Simulation summary

Pd3Pt5 (Amm2, orthorhombic) by r2SCAN-L => average volume per atom 15.6 Å³ per atom
Ag2KMg2RbTe4 (C222, orthorhombic) by SCAN => average volume per atom 31.1 Å³ per atom
K2Na2SSe (P4mm, tetragonal) by AM05 => average volume per atom 27.7 Å³ per atom
AlAs4GaIn4P2 (P1, triclinic) by HSE06 => average volume per atom 25.5 Å³ per atom
CuAl2-type NiTa2, (001) biaxial strain, ε = +3% by EAM (force field) => average volume per atom 15.8 Å³ per atom; vs measured: unstrained NiTa2 (I4/mcm): volume 15.69 Å³/atom (diffraction)
CdLuZnZr (I4/mmm, tetragonal) by r2SCAN => average volume per atom 21.2 Å³ per atom
cubic cerium dioxide by PBEsol => average volume per atom 13.1 Å³ per atom; vs measured: volume 13.18 Å³/atom (298 K, diffraction)
CsZn4BiAs2 (P4/mmm), at 1.5 GPa by r2SCAN => average volume per atom 24.4 Å³ per atom